Simulation summary

FePd6Sb in P4/mmm, No. 123 / DFT (r2SCAN) / density of states N(E) averaged over approximately EF ± 0.2 eV: 0.536 states/eV per atom / near-EF spin polarization: -44.84 % / largest atomic spin magnetic moment: 3.589 Bohr magnetons
PuIn2 in P6/mmm, No. 191 / DFT-PBEsol (remark: not the ground state; doubtful) / heat of formation: -0.3 eV atom⁻¹
Li2MnSnSe4 in I-4, No. 82, +3% biaxial strain parallel to (110), zero out-of-plane strain / DFT-PBEsol / net spin moment: 0.0 Bohr magnetons per atom
Hg3MgSTe3 in R3m, No. 160 / DFT-PBEsol / compression modulus: 42 GPa
Zr5Ga2C3 in R-3m, No. 166 / TM / density of states N(E) averaged over approximately EF ± 0.2 eV: 0.300 states/eV per atom
La2STeH2 in P-3m1, No. 164, ε_[1-100] = +2%, uniaxial / hybrid DFT (HSE06) / computed smallest direct gap: 2.489 eV / hole effective mass (harmonic mean over directions): 0.663 m₀ / ΔE vs. the undeformed cell: 2.949 meV atom⁻¹ / σ (uniaxial, tension positive): 2.379 GPa
octafluoronaphthalene (C10F8) / r2SCAN+D3(BJ) / lowest ω_opt(Γ) (< 0 if imaginary): 23.39 cm-1
MnFe3PtNi3 in Cm, No. 8, strained +3.6% in shear between [010] and [001] / MACE-MPA-0 (machine-learned potential) (remark: not the ground state) / ΔE vs. the undeformed cell: 4.593 meV atom⁻¹ / shearing stress: 3.360 GPa
KTlCl4 in I41/a, No. 88, biaxially strained by +3% in the (100) plane / DFT (r2SCAN) / ΔE vs. the undeformed cell: 2.659 meV atom⁻¹ / mean in-plane normal stress in the tension-positive convention: 0.530 GPa
CaTiN2 in P3m1, No. 156 / DFT (r2SCAN) / average volume per atom: 13 Å^3/atom; vs observed: CaTiN2 (Pmmn): volume 13.41 Å³/atom (293 K, diffraction)
MgTiCl6 in R-3 / DFT-PBEsol / strong-absorption onset (α = 10 μm⁻¹): 2.117 eV / R(589 nm): 31.16 % / refractive index at a wavelength of 589 nm: 3.473 / 589 nm extinction coefficient: 0.415 / refractive index at a wavelength of 193 nm: 1.663 / 193 nm extinction coefficient: 0.896
AlGaS3 in R3m, No. 160 / r2SCAN0 / computed smallest direct gap: 3.057 eV
Pt2Ni3Sn4 in P3m1 / DFT (r2SCAN) / compression modulus: 140 GPa
ScHBrI in P3m1, No. 156 / r2SCAN+D3(BJ) / crystallographic density Dx: 4.875 g/cc / avg. NN distance rNN: 2.499 Å / lattice parameter a: 3.703 Å / unit-cell edge length c: 29.00 Å / average Sc-site bond length (3 nearest neighbors): 2.139 Å
CdZn5S6 in R3, No. 146, ε_[11-20] = +3%, uniaxial / DFT-PBEsol / electron effective mass: 0.16 m₀
titanium triselenide in Cmcm, No. 63, fixed TiS3 cell / r2SCAN+D3(BJ) / density of states N(E) averaged over approximately EF ± 0.2 eV: 0.216 states/eV per atom
YNi4SnAl2 in R-3m, No. 166 / MACE-MPA-0 (machine-learned potential) (remark: without LO-TO splitting) / highest phonon wavenumber at q = 0 (without LO–TO splitting): 315 cm-1
YScGaN3 in Imm2, No. 44, fixed YScInN3 cell / DFT-PBEsol / avg. NN distance rNN: 2.221 Å / average Ga-site bond length (6 nearest neighbors): 2.326 Å
Ba2Cd2As2O in I4/mmm, No. 139 / DFT (r2SCAN) / computed bandgap: 0.0 eV
FeZnPb2O6 in R3, No. 146 / DFT-PBEsol / density of states N(E) averaged over approximately EF ± 0.2 eV: 0.234 states/eV per atom / near-EF spin polarization: -52.23 % / largest atomic spin magnetic moment: 3.650 Bohr magnetons
Sr3Tl in P4/mmm, No. 123 / DFT (r2SCAN) / crystallographic density Dx: 4.319 g/cc / avg. NN distance rNN: 3.668 Å / lattice parameter a: 4.146 Å / unit-cell edge length c: 10.45 Å / average Tl-site bond length (8 nearest neighbors): 3.509 Å
In3Ga2N4As in I-4m2, No. 119 / GFN1-xTB (tight binding) (remark: without LO-TO splitting) / highest phonon wavenumber at q = 0 (without LO–TO splitting): 449 cm-1
Ni6IrPt in P4/mmm, No. 123 / DFT (r2SCAN) / density of states N(E) averaged over approximately EF ± 0.2 eV: 1.091 states/eV per atom / near-EF spin polarization: -64.05 % / largest atomic spin magnetic moment: 0.950 Bohr magnetons
TiSnTaS6 in P3m1, No. 156, ε_[11-20] = +0.5%, uniaxial / DFT (r2SCAN) / density of states N(E) averaged over approximately EF ± 0.2 eV: 0.309 states/eV per atom